First-principles data

Q: What does r2SCAN meta-GGA give for Ti2InC in R-3m?
A: The K<sub>0</sub> is 135 GPa.
Experiment gives Ti2InC (211 MAX phase, hexagonal, P63/mmc) a bulk modulus of 148 GPa (powder, 300 K, high-pressure synchrotron XRD in DAC).

Q: What does r2SCAN meta-GGA give for RuNbN in No. 129?
A: The K<sub>0</sub> is 299 GPa.

Q: What does r2SCAN meta-GGA give for SbAs in No. 62?
A: The K<sub>0</sub> is 23 GPa.

Q: What does r²SCAN+rVV10 give for Al9Sb7Te3 in Cm?
A: The K<sub>0</sub> is 41 GPa.